Calculated properties

Experiment gives undoped YTaO4 (C2/c) an optical gap of 5.0 eV (single crystal, absorption edge from Tauc plots of polarized transmittance). Calculations on Cu substituting for Ta in M-YTaO4 [C2/c] (12.5% Cu) with HSE06 hybrid DFT (remark: doubtful: a hybrid seldom loses a moment, so this one has probably kept a false state from its start) yield a calculated maximum bandgap in the neighbourhood of the Fermi energy of 2.679 eV, a calculated HOMO-LUMO energy gap ΔE_HL of 1.825 eV, a total spin magnetic moment of the cell of 0.000 μB and a largest local spin magnetic moment μ_spin of 1.014 μB. With HISS, we obtain for the Na_Li defect in LaLiC2N4 [P21/m] (substitution level 1/4) a calculated maximum bandgap in the neighbourhood of the Fermi energy of 4.761 eV and a calculated HOMO-LUMO energy gap ΔE_HL of 4.761 eV. Calculations on Mg2BaP2 [I4/mmm] with HSE06 hybrid DFT yield a calculated maximum bandgap in the neighbourhood of the Fermi energy of 1.310 eV and a calculated HOMO-LUMO energy gap ΔE_HL of 1.310 eV. Measurements on undoped ScVO4 (I41/amd) find an optical gap of 3.49 eV (77 K, lowest band of the luminescence excitation spectrum). With B1WC, we obtain for the Bi_V defect in scandium orthovanadate [C2/c] (substitution level 1/4) a calculated maximum bandgap in the neighbourhood of the Fermi energy of 3.428 eV and a calculated HOMO-LUMO energy gap ΔE_HL of 3.428 eV.